Simulation summary

Within DFT (PBEsol), a neutral Zr vacancy in ZrNi5Al4 in P4/mmm (40-atom cell) is found to have a density of states within about 0.4 eV of the Fermi level of 0.528 states/eV per atom. InPt<sub>9</sub>Ti<sub>2</sub> in P4/mmm, #123 was studied in r2SCAN+rVV10, where its density of states within about 0.4 eV of the Fermi level equals 0.394 states/eV per atom. Within HSE06 hybrid DFT, Ge<sub>2</sub>Si<sub>5</sub>Sn<sub>5</sub> in Pm, #6 (remark: doubtful) is found to have a density of states within about 0.4 eV of the Fermi level of 0.050 states/eV per atom. CoFeNiPd in P2/m, #10 was studied in DFT (PBEsol), where its density of states within about 0.4 eV of the Fermi level equals 0.914 states/eV per atom, its spin polarisation near the Fermi level equals -63.00 % and its largest spin moment on one atom equals 2.832 μB. Within optPBE-vdW, antimony substituting for bismuth (8-fold site) in Bi<sub>2</sub>CaCu in P4/nmm, #129 (1 out of 16) (remark: doubtful) is found to have a density of states within about 0.4 eV of the Fermi level of 0.454 states/eV per atom. Hafnium substituting for zirconium (next to 4 Al, 4 Pd and 4 Zr) in AlPd<sub>2</sub>Zr<sub>3</sub> in P4/mmm, #123 (1 out of 12) was studied in rev-vdW-DF2, where its density of states within about 0.4 eV of the Fermi level equals 0.883 states/eV per atom. A neutral Ta vacancy in TaPt2SSe5 in Cm (36-atom cell) was studied in BEEF-vdW, where its density of states within about 0.4 eV of the Fermi level equals 0.232 states/eV per atom. Arsenic substituting for aluminum in gamma′-AlNi<sub>3</sub> (1 out of 8) was studied in r2SCAN meta-GGA, where its density of states within about 0.4 eV of the Fermi level equals 0.629 states/eV per atom, its spin polarisation near the Fermi level equals -45.65 %, its net spin moment of the cell equals 6.342 μB and its largest spin moment on one atom equals 0.321 μB. SiZr<sub>2</sub> in I4/mcm, #140 was studied in OFR2, where its density of states within about 0.4 eV of the Fermi level equals 0.578 states/eV per atom. Within r2SCAN+SOC, indium substituting for lead (site 2 of 2) in IrLiO<sub>6</sub>Pb<sub>2</sub> in R3, #146 (1 out of 8) is found to have a density of states within about 0.4 eV of the Fermi level of 0.340 states/eV per atom. Within DFT-LDA, bismuth substituting for tantalum in 2H-S<sub>2</sub>Ta (Bi doping level: 25%) is found to have a density of states within about 0.4 eV of the Fermi level of 0.666 states/eV per atom. A neutral zirconium vacancy (4-fold site) in GeZr<sub>3</sub> in P1, #1 (32 atoms/cell) was studied in HSE06 hybrid DFT, where its density of states within about 0.4 eV of the Fermi level equals 0.758 states/eV per atom. Measurements on Ni (fcc, Fm-3m) find an ordered moment of 0.6 μB (for Ni, 0 K, neutron diffraction). Within DFT-LDA, hcp Ni is found to have a density of states within about 0.4 eV of the Fermi level of 1.688 states/eV per atom, a spin polarisation near the Fermi level of -64.19 % and a largest spin moment on one atom of 0.589 μB. O<sub>6</sub>PbRu<sub>2</sub>Zr in R3, #146 was studied in r2SCAN meta-GGA, where its density of states within about 0.4 eV of the Fermi level equals 0.422 states/eV per atom, its spin polarisation near the Fermi level equals -78.82 % and its largest spin moment on one atom equals 0.669 μB. When CeRu2Ge2 (I4/mmm) is measured, the ordered moment is 1.98 μB (for Ce, 1.5 K, neutron powder diffraction). Within BEEF-vdW, CeRu2Ge2 in I4/mmm is found to have a density of states within about 0.4 eV of the Fermi level of 1.210 states/eV per atom, a spin polarisation near the Fermi level of 47.85 % and a largest spin moment on one atom of 0.789 μB. Palladium substituting for gold in B11 AuTi (1 out of 16) was studied in HSE06 hybrid DFT, where its density of states within about 0.4 eV of the Fermi level equals 0.398 states/eV per atom. A neutral gold vacancy (12-fold site) in Al<sub>2</sub>Au<sub>3</sub> in R-3m, #166 (35 atoms/cell) was studied in r2SCAN meta-GGA, where its density of states within about 0.4 eV of the Fermi level equals 0.300 states/eV per atom. SrHfZr2N4 in R3m was studied in vdW-DF3-opt1, where its density of states within about 0.4 eV of the Fermi level equals 0.243 states/eV per atom. Tantalum substituting for vanadium in L12 Rh<sub>3</sub>V (1 out of 8) was studied in r2SCAN meta-GGA, where its density of states within about 0.4 eV of the Fermi level equals 0.656 states/eV per atom. Within HSE06 hybrid DFT, a neutral lutetium vacancy (3-fold site) in Lu<sub>5</sub>Rh<sub>3</sub> in P6<sub>3</sub>/mcm, #193 (32 atoms/cell) is found to have a density of states within about 0.4 eV of the Fermi level of 0.493 states/eV per atom. Within mBEEF, Ag<sub>2</sub>Sn in C2/m, #12 is found to have a density of states within about 0.4 eV of the Fermi level of 0.317 states/eV per atom. Within AM05, Se substituting for S in Pd3S4 in Fd-3m (1 in 32) is found to have a density of states within about 0.4 eV of the Fermi level of 0.457 states/eV per atom. AlOSr<sub>3</sub> in Pm-3m, #221 was studied in DFT (PBEsol), where its density of states within about 0.4 eV of the Fermi level equals 0.704 states/eV per atom, its shear modulus (Hill average) equals 21.75 GPa, its Young's modulus (Hill average) equals 55.82 GPa, its elastic constant C11 equals 58.28 GPa, its elastic constant C12 equals 35.21 GPa and its elastic constant C44 equals 33.22 GPa. Ag<sub>2</sub>BaS<sub>3</sub>SeV in P1, #1 was studied in DFT (PBEsol), where its density of states within about 0.4 eV of the Fermi level equals 0.323 states/eV per atom, its spin polarisation near the Fermi level equals 84.70 %, its largest spin moment on one atom equals 0.961 μB and its energy of mixing from BaAg2VS4 and BaAg2VSe4 in the I222 structure equals 0.258 meV/atom. BaRhAl6 in P4/mmm was studied in r2SCAN meta-GGA, where its density of states within about 0.4 eV of the Fermi level equals 0.363 states/eV per atom. P substituting for N (site 2 of 4) in Ti2W5C3N4 in P3m1 (8.33% P) was studied in DFT (PBEsol), where its density of states within about 0.4 eV of the Fermi level equals 0.365 states/eV per atom. As<sub>3</sub>La<sub>8</sub>PS<sub>4</sub> in R-3m, #166 was studied in r2SCAN meta-GGA, where its density of states within about 0.4 eV of the Fermi level equals 0.384 states/eV per atom. HfTi4Mo3Si8 in Pmm2 was studied in MS-B86bl, where its density of states within about 0.4 eV of the Fermi level equals 0.534 states/eV per atom. Si substituting for Ga (next to 1 Fe and 10 Ga) in MnFeGa12 in Amm2 (1 in 24) was studied in r2SCAN meta-GGA (remark: doubtful: the cells may differ in a second way, such as a distortion that only some of them made, so their differences needn't come from the stated change), where its density of states within about 0.4 eV of the Fermi level equals 0.326 states/eV per atom. Within r2SCAN+D3(BJ), a neutral Pt-on-Si antisite (site 3 of 3) in Y2Ir3PtSi4 in P-4m2 (30-atom cell) is found to have a density of states within about 0.4 eV of the Fermi level of 0.458 states/eV per atom. Within r2SCAN meta-GGA, Ca substituting for Y (8-fold site) in LaY3Ag2 in P4/mmm (1 in 12) is found to have a density of states within about 0.4 eV of the Fermi level of 1.012 states/eV per atom. Within MS-PBEl, IrNi5 in Amm2 is found to have a density of states within about 0.4 eV of the Fermi level of 1.229 states/eV per atom, a spin polarisation near the Fermi level of -43.43 % and a largest spin moment on one atom of 0.928 μB.